First-principles data

| Compound | Symmetry | Functional | Volume per atom [Å^3/atom] | experiment |
|---|---|---|---|---|
| cubic BaTiO3 | Pm-3m | DFT-PBE | 13.1 | volume = 12.89 Å³/atom (diffraction) |
| NaTl-type LiZn | Fd-3m | PET-MAD-S 1.6 (machine-learned potential) | 14.2 | volume = 15.14 Å³/atom (diffraction) |
| CrAu3 | Pm-3m | DFT-PBEsol | 16.5 | - |
| Pb4Te3S | Pm-3m | revTPSS | 32.4 | - |
| WSTe | Cm | PBE+D3(BJ) | 21.5 | - |
| A15 Nb3Pt | - | DFT-PBE | 17.4 | volume = 17.13 Å³/atom (diffraction) |
| zinc-blende InP | F-43m | DFT-PBEsol | 25.3 | volume = 25.03 Å³/atom (diffraction) |
| InGa2Al3As2P4 | P1 | MACE-MPA-0+D3(BJ) (machine-learned potential) | 21.9 | - |